* T2-B2SiV5, +3% uniaxial strain along [110], other dimensions held: r2SCAN (remark: doubtful) strain energy per atom 13.96 meV/atom
* cubic MnPd2Sb (space group Fm-3m, cubic), on the lattice of MnCo2Sb: LDA total magnetic moment per atom 0.9 μB/atom [experiment: unstrained MnPd2Sb (L2_1 Heusler, Fm-3m): saturation moment per atom 1.1 μB]
* rhombohedral Ga2N5Sc2Y (space group R3m, rhombohedral): PET-OMat-S (machine-learned potential) V/N 11 A^3/atom
* W4S3Se5 (space group P3m1), +3% biaxial strain in the (0001) plane, other dimensions held: HSE06@PBE calculated energy band gap 0.9 eV
* rhombohedral AlInN2 (space group R-3m, rhombohedral), on the lattice of ScInN2: PBEsol lowest zone-center optical phonon frequency (negative if imaginary) 128.8 cm⁻¹
* SnGeC4 (space group P3m1): PBEsol V/N 11 A^3/atom
* monoclinic Mg3O8Zn5 (space group Pm, monoclinic), Pm order with 46% unlike pairs: r2SCAN calculated Eg^dir 2.111 eV
* tetragonal Ge2LaNi2 (space group I4/mmm, tetragonal), -1% uniaxial strain along [001]: PET-OMat-S (machine-learned potential) lowest zone-center optical phonon frequency (negative if imaginary) 47.80 cm⁻¹
* RuRhCo2 (space group P3m1), +1.5% biaxial strain in the (0001) plane, other dimensions held: PBEsol total magnetic moment per atom 0.8 μB/atom
* rhombohedral InN2Sc (space group R-3m, rhombohedral): PBE GH 100.6 GPa, Hill Young's modulus EH 254.2 GPa, C11 355.9 GPa, C12 103.2 GPa, C13 88.84 GPa
* orthorhombic Cl3Cr2I3 (space group Amm2, orthorhombic), on the lattice of Ti2Cl3I3: HSE03 calculated energy band gap 1.6 eV
* cubic NV (space group F-43m, cubic): GFN1-xTB (tight binding) V/N 10 A^3/atom [experiment: NV (Fm-3m): volume 8.79 Å³/atom (diffraction)]